## Ca3GaN [Pm-3m]
r2SCAN results
real part of the dielectric constant at a wavelength of 633 nm: 1.3
imaginary part of the dielectric constant at a wavelength of 633 nm: 5.0

## CrMn3MgO8 [#12]
HSE06 results
computed Eg^dir: 2.39 eV

## Sr4Nb3O14P [#1]
r2SCAN results
Bader volume averaged over Sr sites: 16.8 Å^3
Bader volume averaged over Nb sites: 9.2 Å^3
Bader volume averaged over P sites: 2.8 Å^3
Bader volume averaged over O sites: 14.5 Å^3

## CrI3 [#148]
r2SCAN+U+rVV10 results
3d-projected electron count per Cr site in the occupied bands: 4.7
Cr 3d-band center vs. VBM (occupied states): -2.44 eV
5p-projected electron count per I site in the occupied bands: 5.2
I 5p-band center vs. VBM (occupied states): -2.06 eV

## C4H2ClF6N3O [#2]
r2SCAN + spin-orbit coupling results
spin splitting ΔEVB: 0.00 meV
spin-splitting parameter α of the valence band: 0.00 eV Å
conduction-band spin splitting: 0.00 meV
spin-splitting parameter α of the conduction band: 0.00 eV Å

## GaZn2Pd4Zr [#123]
r2SCAN results
wavelength of the dip in R(λ): 630 nm
R at the reflectance dip: 41 %

## RbGaBP2O9H [#14]
r2SCAN results
electric field gradient (EFG) Vzz at boron nuclei: -0.23 ×10²¹ V/m²
asymmetry parameter of the electric field gradient at B: 0.34
abs(CQ) for B: 0.229 MHz
max. NQR freq. (B): 0.117 MHz

## Sn2Au2Y [#11]
r2SCAN results
mean atomic volume: 24.2 Å3/atom

## Mn2SiS4 olivine
r2SCAN results
3d-projected electron count per Mn site in the occupied bands: 5.3
Mn 3d-band center vs. VBM (occupied states): -3.02 eV
3p-projected electron count per Si site in the occupied bands: 2.2
3p-projected electron count per S site in the occupied bands: 4.9
S 3p-band center vs. VBM (occupied states): -3.62 eV

## K2ZnCl4 [Pna21]
r2SCAN+rVV10 results
mean atomic volume: 27.4 Å3/atom
measured: K2ZnCl4 (Pnma): volume 27.97 Å³/atom (diffraction)

## BiCl3 [#162]
r2SCAN+rVV10 results
electric field gradient (EFG) Vzz at bismuth nuclei: 4.76 ×10²¹ V/m²
asymmetry parameter of the electric field gradient at Bi: 0.00
abs(CQ) for Bi: 48.5 MHz
max. NQR freq. (Bi): 8.09 MHz
electric field gradient (EFG) Vzz at chlorine nuclei: -10.4 ×10²¹ V/m²
asymmetry parameter of the electric field gradient at Cl: 0.17

## YSc4Se5 [Immm]
r2SCAN results
plasma energy ħω_p: 5.54 eV
root mean square (RMS) electron velocity on the Fermi surface: 6.47 ×10⁵ m/s
ρλ: 10.8 ×10⁻¹⁶ Ω m²
minimum unscreened plasma frequency: 5.30 eV
max. plasma freq.: 5.80 eV
ρ0λ along the best axis: 9.95 ×10⁻¹⁶ Ω m²

## IrSrP [#198]
r2SCAN results
remark: metallic, and in good metals electrons carry most of the heat
Wiedemann–Franz electronic thermal conductivity at room temperature: 18 W/m-K
ratio of bulk modulus to shear modulus: 3.06
longitudinal wave velocity: 4.38 km/s
vt: 2.09 km/s
average sound velocity: 2.35 km/s
Debye temp.: 253 K
κL,min: 0.62 W/m-K

## Ba8AgAu2N [Cmmm]
r2SCAN results
product of resistivity and electron mean free path along the least favourable axis: 52.4 ×10⁻¹⁶ Ω m²

## NiRh5Ga4 [P4/mmm]
r2SCAN results
absorption cross section per unit volume of a small sphere in water from 400 to 700 nm: 14 μm²/μm³
absorption cross section per unit volume of a small sphere in water from 700 to 1350 nm: 4.4 μm²/μm³

## AuCuSe2 [#12]
r2SCAN+rVV10 results
reflectance at 450 nm: 49 %
reflectance at 550 nm: 57 %
reflectance at 633 nm: 54 %
reflectance at 650 nm: 53 %

## BiCuHf3 [#12]
r2SCAN results
mean atomic volume: 21.1 Å3/atom

## Ru2BaBP [#107]
r2SCAN results
real part of the dielectric constant at a wavelength of 633 nm: 5.3
imaginary part of the dielectric constant at a wavelength of 633 nm: 11

## GeAs3 [#166]
r2SCAN+rVV10 results
interband ε2 at 0.5 eV: 64
interband ε2 at 0.75 eV: 17
interband ε2 at 1 eV: 19
interband ε2 at 1.25 eV: 13
interband ε2 at 1.5 eV: 12
interband ε2 at 2 eV: 15

## Al3Ni12Sb [#123]
r2SCAN results
computed E_gap: 0.00 eV

## RuYKH6 [#216]
r2SCAN results
3p-projected electron count per K site in the occupied bands: 6.0
K 3p-band center vs. VBM (occupied states): -11.97 eV
4d-projected electron count per Y site in the occupied bands: 1.6
Y 4d-band center vs. VBM (occupied states): -2.06 eV
4d-projected electron count per Ru site in the occupied bands: 7.5
Ru 4d-band center vs. VBM (occupied states): -0.98 eV

## CuCoLa [#14]
r2SCAN results
heat of formation: 0.03 eV atom⁻¹

## AgPO3 [#62]
r2SCAN results
CBM effective mass: 0.59 m0

## C16H14N2O2 [#2]
r2SCAN+rVV10 results
mean atoms-in-molecules (AIM) charge on C: 0.19 e
mean atoms-in-molecules (AIM) charge on H: 0.14 e
mean atoms-in-molecules (AIM) charge on O: -1.21 e
mean atoms-in-molecules (AIM) charge on N: -1.23 e